W2S3Se (P3m1) (+1% biaxial strain in the (0001) plane) was studied in PBE+D3(BJ), where its min. optical phonon freq. at Γ (imag. as negative) equals 27.85 cm⁻¹.
Within MACE-MPA-0 (machine-learned potential), Ti3Cu2Al2 (I4mm) is found to have a formation energy from the elements of -0.26 eV atom⁻¹.
Within DFT (PBE), TiAl (P-6m2) (-3% biaxial strain in the (0001) plane, other dimensions held) is found to have a density of states N(E) averaged over approximately EF ± 0.2 eV of 1.115 states/eV per atom, a Fermi-surface average of vF of 3.147 10⁵ m/s, a strain energy per atom of 23.02 meV per atom and a mean biaxial stress (tension positive) of -8.129 GPa.
Within SevenNet-l3i5 (machine-learned potential), LuTe2 (P4/nmm) is found to have a formation energy from the elements of -1.03 eV atom⁻¹.
Within HSE06@PBE, ordered AlSe0.75S0.25 (P3m1) (on the lattice of Ga4Se3S) is found to have a computed band-gap energy of 1.73 eV.
Within SevenNet-0 (machine-learned potential), NbSiC2 (P63mc) (remark: doubtful: it relaxed to a cell whose proportions differ from the given one's by over 8%) is found to have an incompressibility of 186 GPa.
Within PET-MAD-S 1.6 (machine-learned potential), Tl2BiSbTe4 (C2/m) is found to have a formation energy from the elements of -0.33 eV atom⁻¹.
Within DFT (PBE), a nanosheet of ordered SbTa0.5Nb0.5S4 (-0.5% biaxial strain in its plane) is found to have a mean NN distance of 2.497 Å, a distance between the outermost atomic planes of 2.914 Å, a minimum distance from Ta to its nearest neighbors of 2.443 Å and a first-shell Ta bond distance (max.) of 2.497 Å.
SnHfSiO6 (P2) was studied in DFT (PBEsol), where its electron effective mass equals 0.82 m_e.
beta′-AgZn (Pm-3m) (+2% uniaxial strain along [111], other dimensions held) was studied in DFT (r2SCAN), where its mean NN distance equals 2.727 Å, its minimum distance from Ag to its nearest neighbors equals 2.727 Å and its first-shell Ag bond distance (max.) equals 2.775 Å.
Within PBE0, ordered Cs0.6Na0.4Br (I4/mmm) is found to have a computed band-gap energy of 5.46 eV.
SnSi2Ge3 (I-4m2) was studied in DFT (PBEsol), where its Hill shear modulus equals 46.43 GPa, its VRH Young's modulus equals 114.1 GPa, its second-order elastic constant C11 equals 140.1 GPa, its second-order elastic constant C12 equals 22.73 GPa, its second-order elastic constant C13 equals 47.22 GPa and its second-order elastic constant C33 equals 116.7 GPa.
ordered Ge0.25Si0.75O2 (C2) was studied in GW (G0W0 from PBE), where its computed band-gap energy equals 8.08 eV.
LiAgCuTe2 (C2/m) was studied in SevenNet-0 (machine-learned potential) (remark: doubtful: it relaxed to a cell whose proportions differ from the given one's by over 8%), where its min. optical phonon freq. at Γ (imag. as negative) equals -36.67 cm⁻¹.
Within PET-OMAD-S (machine-learned potential), Pd2LiBi (Fm-3m) is found to have a min. optical phonon freq. at Γ (imag. as negative) of 88.22 cm⁻¹.
Within DFT (r2SCAN), In2GaAl3Sb6 (P3m1) is found to have an incompressibility of 51 GPa.
Within DFT (r2SCAN), hessite (Ag2Te) (+1.6% biaxial strain in the (010) plane) (remark: doubtful) is found to have a density of states N(E) averaged over approximately EF ± 0.4 eV of 0.043 states/eV per atom.
Within DFT (PBE), orthorhombic BaTiO3 (-1% biaxial strain in the (001) plane) is found to have an atomic volume of 13.1 Å³/atom. When unstrained BaTiO3 (Amm2) is measured, the volume is 12.87 Å³/atom (diffraction).
MgAl2 (Fd-3m) was studied in DFT (PBEsol), where its a-axis length equals 7.629 Å, its density ρ equals 2.341 g cm⁻³, its mean NN distance equals 2.853 Å, its minimum distance from Mg to its nearest neighbors equals 3.163 Å and its first-shell Mg bond distance (max.) equals 3.304 Å.
Within DFT (PBE), ZrNbCN (P4mm) (-3% biaxial strain in the (001) plane) is found to have a lattice strain Δd/d0 of the (001) planes of 1.444 %.
Mn3Al (I4/mmm) was studied in DFT (PBE), where its net magnetization equals 0.41 μB/atom.
WS3 (P-421m) was studied in PET-OMat-S (machine-learned potential) (remark: doubtful: it includes the strain energy of another functional's geometry), where its relative energy vs. the P4/nmm polymorph equals -146.3 meV per atom.
SnSi2CGe2 (I-4m2) (+0.8% biaxial strain in the (001) plane) was studied in DFT (PBEsol) (remark: doubtful), where its density of states N(E) averaged over approximately EF ± 0.2 eV equals 0.307 states/eV per atom and its strain energy per atom equals 0.397 meV per atom.
Within PW91, a sheet of GeBi2Te4 (+0.8% uniaxial strain in its plane, at right angles to a shortest lattice vector) is found to have a conduction band minimum below the vacuum level of 4.06 eV.